Simulation summary

Q: What does hybrid DFT (HSE06) give for Cd1 Na1 P1 (P63/mmc, no. 194)?
A: The calculated bandgap energy is 0.98 eV.

Task: estimate the PET-OMAD-S+D3(BJ) (machine-learned potential) result for C40 CrSi2 (P6222) (-3.6% uniaxial strain along [0001]).
Answer: average lattice thermal conductivity at 300 K 30.49 W m-1 K-1, κ_L (⊥ c, 300 K) 27.38 W m-1 K-1, c-axis κ_lat at 300 K 36.70 W m-1 K-1 and Tr(κ_L)/3 at 300 K with zero isotopic mass variance 31.76 W m-1 K-1
Experiment gives unstrained CrSi2 (P6222) a thermal conductivity of 10.6 W/(m K) (293 K), a thermal conductivity of 10.5 W/(m K) (single crystal, in the basal plane, 300 K, less the electrons' part) and a thermal conductivity of 14.5 W/(m K) (single crystal, along c, 300 K, less the electrons' part).

Task: estimate the DFT-PBEsol result for Ruddlesden-Popper Ba2SnO4 (I4/mmm, no. 139) ([100] axis strained uniaxially by +4.5%) (remark: without LO-TO splitting).
Answer: top zone-centre optical mode 623 1/cm

Task: estimate the PET-MAD-S 1.6 (machine-learned potential) result for ordered Cu3Al0.5Ga0.5 (P-6m2, no. 187).
Answer: bulk modulus K 130 GPa

Task: estimate the GLLB-SC result for Sb1 Se4 Y1 (P-1, no. 2) (under 0.5 GPa).
Answer: calculated minimum direct band gap 1.595 eV

Task: estimate the DFT (r2SCAN) result for Ge1 O8 Pb3 (R-3, no. 148) (lattice fixed to that of Sn3GeO8).
Answer: calculated minimum direct band gap 0.746 eV

Task: estimate the DFT-PBEsol result for Fe1 Ti2 (Cmcm, no. 63).
Answer: a-axis lattice constant 2.968 Å, unit-cell parameter b 12.83 Å, c lattice constant 4.311 Å, theoretical density 6.131 g cm⁻³ and mean NN distance 2.475 Å

Task: estimate the hybrid DFT (HSE06) result for Er1 Pt5 (P6/mmm, no. 191).
Answer: net spin moment 0.48 μB/atom

Task: estimate the r2SCAN+rVV10 result for ordered BaI0.5Cl1.5 (Cm, no. 8) (remark: doubtful).
Answer: harmonic mean of the directional hole effective masses 1.624 m_0

Q: What does DFT (r2SCAN) give for ordered In0.2Al0.8Sb (Imm2, no. 44) (+1.5% equibiaxial strain in (001))?
A: The strain energy per atom is 3.443 meV per atom and the mean biaxial stress (tension positive) is 1.185 GPa.

Q: What does PET-OMat-S (machine-learned potential) give for Mg2CdZn2Te5 (R3m)?
A: The lowest ω_opt(Γ) (< 0 if imaginary) is 21.51 1/cm.

Q: What does DFT-PBEsol give for Ba1 Ir1 O6 Si1 (P312, no. 149)?
A: The near-Fermi-level density of states (DOS, window half-width ≈ 0.2 eV) is 0.618 states/eV per atom, the spin polarization ratio near the Fermi energy is 28.64 % and the largest on-site spin moment is 0.570 μB.

Q: What does PET-OMat-S+D3(BJ) (machine-learned potential) give for Br6 Hg1 In1 Rb1 (P312, no. 149)?
A: The elastic constant C44 is 5.53 GPa, the Poisson's ratio from the Hill-averaged bulk and shear moduli is 0.383, the polycrystalline P-wave velocity is 2.029 km s⁻¹, the shear sound speed (polycrystalline) is 0.883 km s⁻¹ and the θ_D from elastic constants is 89.80 K.

Q: What does DFT (r2SCAN) give for Sn1 Ti5 (Cmmm, no. 65)?
A: The a-axis lattice constant is 4.056 Å, the unit-cell parameter b is 13.17 Å, the c lattice constant is 3.997 Å, the theoretical density is 5.569 g cm⁻³ and the mean NN distance is 2.848 Å.

Task: estimate the DFT-PBEsol result for Cd1 O6 Ta2 (Imm2, no. 44).
Answer: lowest ω_opt(Γ) (< 0 if imaginary) 76.10 1/cm, ⟨ε_∞⟩ 5.751 and long-wavelength index of refraction (isotropic average) 2.398

Task: estimate the hybrid DFT (HSE06) result for Ag1 Ga2 Sn1 Sr1 (Imm2, no. 44).
Answer: near-Fermi-level density of states (DOS, window half-width ≈ 0.2 eV) 0.297 states/eV per atom

Q: What does B3PW91 give for Ag1 Cu1 Ge1 Hg1 S4 (I-4, no. 82) (lattice fixed to that of AgCuHgSnS4)?
A: The calculated minimum direct band gap is 1.234 eV.

Task: estimate the SCAN+rVV10 result for ordered Ba0.5Sr0.5FeO3 (Fm-3m, no. 225).
Answer: mean atomic volume 11.6 Å³/atom

Q: What does DFT (LDA) give for Ag1 La2 Y1 (P4mm, no. 99)?
A: The formation energy per atom is -0.13 eV atom⁻¹.

Task: estimate the DFT (r2SCAN) result for Pt2 Ta5 Ti1 (P-4m2, no. 115).
Answer: mean atomic volume 17.0 Å³/atom

Task: estimate the DFT-PBEsol result for In12 Mn1 (Im-3, no. 204).
Answer: bulk modulus K 45 GPa

Task: estimate the DFT-PBEsol result for As1 S1 Sn2 (R-3m, no. 166) ([11-20] axis strained uniaxially by -2.4%).
Answer: c lattice constant 20.07 Å, theoretical density 6.174 g cm⁻³, mean NN distance 2.836 Å, minimum first-shell distance around Sn 2.832 Å, largest Sn–ligand distance in the first coordination shell 2.897 Å and average strain perpendicular to the loading direction 0.906 %

Task: estimate the DFT-PBEsol result for CdSnGeO4 (Pmc21).
Answer: formation energy per atom -1.31 eV atom⁻¹

Task: estimate the HISS result for Cd1 I6 Sn2 (C2/m, no. 12) ([100] axis strained uniaxially by +1%).
Answer: calculated minimum direct band gap 2.784 eV